{"formula": "trigonal W2Sn2S5Te3", "sg": "P3m1", "case": "+0.5% equibiaxial strain in (0001)", "xc": "LDA", "calculated energy band gap [eV]": 0.00}
{"formula": "trigonal InGa2Al3N6", "sg": "P3m1", "case": "-1.6% equibiaxial strain in (10-10)", "xc": "PBE", "lowest ω_opt(Γ) (< 0 if imaginary) [cm⁻¹]": 65.98, "ε∞ (isotropic average)": 5.499, "directionally averaged long-wavelength refractive index": 2.345}
{"formula": "hexagonal Ga2SeS", "sg": "P-6m2", "xc": "PBE+D3(BJ)", "remark": "without LO-TO splitting", "ω_max(Γ) [cm⁻¹]": 350, "experimental value": "GaSe0.5S0.5 (alloy, layered hexagonal, P63/mmc): highest zone-centre phonon = 340 cm⁻¹ (Raman spectroscopy)"}
{"formula": "monoclinic NaLiIr2O4", "sg": "P2/m", "case": "+2.4% biaxial (010) strain at constant perpendicular cell length", "xc": "PBE", "calculated energy band gap [eV]": 1.17}
{"formula": "In2GaAl3P6", "sg": "P-4m2", "xc": "PBEsol", "remark": "doubtful", "electron effective mass m* [m_e]": 0.35}
{"formula": "trigonal AgCrTe2", "sg": "P-3m1", "xc": "PET-OMat-S (machine-learned potential)", "heat of formation [eV atom⁻¹]": -0.13}
{"formula": "ScFeGe", "sg": "P-62m", "xc": "PBE", "net magnetic moment μ [μ_B/atom]": 0.60}
{"formula": "monoclinic YLuSi2O7", "sg": "C2", "case": "+2% uniaxial deformation along [001]", "xc": "PBEsol", "hole eff. mass (directional harmonic avg.) [m_e]": 2.857, "E_strained − E_unstrained [meV atom⁻¹]": 1.946, "stress along the uniaxial loading direction (positive for tension) [GPa]": 2.649}
{"formula": "ScGaN2", "sg": "P2/m", "case": "on the lattice of ScInN2", "xc": "PBEsol", "electron effective mass m* [m_e]": 0.52}
{"formula": "rhombohedral LuAu3Al7", "sg": "R-3c", "case": "+1% uniaxial deformation along [11-20]", "xc": "r2SCAN", "⟨ε⊥⟩ [%]": -0.274}
{"formula": "Sn4GeSi7", "sg": "Cm", "xc": "r2SCAN", "volume [A^3/atom]": 24.9}
{"formula": "monoclinic HfPtS2Te2", "sg": "Pm", "case": "-2% equibiaxial strain in (001)", "xc": "rev-vdW-DF2", "calculated energy band gap [eV]": 0.00}
{"formula": "defect chalcopyrite zinc thiogallate", "case": "uniaxial [100] strain of +1%, laterally clamped", "xc": "GLLB-SC", "calculated energy band gap [eV]": 3.93}
{"formula": "orthorhombic BaCuF4", "sg": "Cmc2_1", "xc": "r2SCAN", "DOS within ~0.4 eV of EF [states/eV per atom]": 0.325}
{"formula": "wurtzite cadmium selenide", "xc": "PBEsol", "mass density [g/cc]": 5.624, "avg. NN distance rNN [angstrom]": 2.636, "unit-cell edge length a [angstrom]": 4.309, "lattice constant c [angstrom]": 7.030, "average nearest-neighbor distance at the 4-coordinate Cd site [angstrom]": 2.638, "experimental value": "density = 5684 kg/m³ (hexagonal 6mm), a = 4.3 Å (hexagonal, point group 6mm, single crystal)"}
{"formula": "orthorhombic La4AgNiO8", "sg": "Cmmm", "xc": "PBE+U", "largest on-site spin moment [μ_B]": 1.610}
{"formula": "tetragonal SrPd2As2", "sg": "I4/mmm", "xc": "PBE", "heat of formation [eV atom⁻¹]": -0.77}
{"formula": "Na4SrTe2F2", "sg": "P4/mmm", "xc": "PBE+D3(BJ)", "heat of formation [eV atom⁻¹]": -1.60}
{"formula": "CuPt-type InGaAs2", "case": "+1.5% equibiaxial strain in (0001)", "xc": "PET-OMat-S (machine-learned potential)", "E_strained − E_unstrained [meV atom⁻¹]": 4.251, "avg. in-plane stress (+ = tension) [GPa]": 1.653}
{"formula": "monoclinic Ti3VO8", "sg": "Cm", "case": "+0.5% equibiaxial strain in (001)", "xc": "PBE", "longest Ti bond length in the first coordination shell [angstrom]": 2.144, "strain along the (001) plane normal [%]": -0.433}
{"formula": "monoclinic Ga2NbSbO8", "sg": "Cm", "case": "same cell size and shape as Al2NbSbO8", "xc": "r2SCAN", "static εr": 13.6}
{"formula": "InGa5N6", "sg": "Cm", "xc": "GFN1-xTB (tight binding)", "volume [A^3/atom]": 13.6}
{"formula": "triclinic Hf3ZrTi2N6", "sg": "P-1", "case": "-0.8% equibiaxial strain in (001)", "xc": "r2SCAN", "calculated energy band gap [eV]": 0.00}
{"formula": "tetragonal Pb2HfNbO6", "sg": "P4/mmm", "case": "-1.5% equibiaxial strain in (001)", "xc": "PET-MAD-S 1.6 (machine-learned potential)", "E_strained − E_unstrained [meV atom⁻¹]": 7.426, "avg. in-plane stress (+ = tension) [GPa]": -5.977}
{"formula": "monoclinic Mg4Ni3", "sg": "C2/m", "case": "-4.5% biaxial (001) strain at constant perpendicular cell length", "xc": "PBEsol", "avg. NN distance rNN [angstrom]": 2.421, "shortest Ni–X distance (X in the first shell) [angstrom]": 2.305, "longest Ni bond length in the first coordination shell [angstrom]": 2.641}
{"formula": "TiNiGeSi", "sg": "Pmn21", "xc": "PET-OMat-S (machine-learned potential)", "volume [A^3/atom]": 13.9}
{"formula": "triclinic Al6As5Sb", "sg": "P1", "case": "same cell size and shape as Ga6As5Sb", "xc": "PBEsol", "avg. NN distance rNN [angstrom]": 2.463, "average nearest-neighbor distance at the 4-coordinate Al site [angstrom]": 2.486}
{"formula": "tetragonal MgCd2ZnTe4", "sg": "I-4", "case": "+0.5% equibiaxial strain in (001)", "xc": "TASK", "calculated energy band gap [eV]": 2.47}
{"formula": "Ti2TaMoSe8", "sg": "Pmm2", "case": "+2.4% biaxial strain in the (010) plane, other dimensions held", "xc": "LDA", "DOS within ~0.4 eV of EF [states/eV per atom]": 0.568, "E_strained − E_unstrained [meV atom⁻¹]": 14.88, "avg. in-plane stress (+ = tension) [GPa]": 4.669}
{"formula": "zinc-blende AlP", "sg": "F-43m", "case": "-1.6% uniaxial strain along [110]", "xc": "PBE", "ε∞ (isotropic average)": 8.079, "directionally averaged long-wavelength refractive index": 2.842, "experimental value": "unstrained AlP (cubic, F-43m): electronic permittivity = 7.6; unstrained AlP (zincblende, F-43m): refractive index = 3 (300 K)"}
{"formula": "cubic Ti2Ni", "sg": "Fd-3m", "case": "+2.4% uniaxial deformation along [001]", "xc": "PET-MAD-S 1.6 (machine-learned potential)", "volume [A^3/atom]": 14.9, "experimental value": "unstrained Ti2Ni (Fd-3m): volume = 15.11 Å³/atom (diffraction)"}
{"formula": "tetragonal CaAl2", "sg": "I4/mmm", "case": "same cell size and shape as CaMg2", "xc": "PBE", "calculated energy band gap [eV]": 0.00}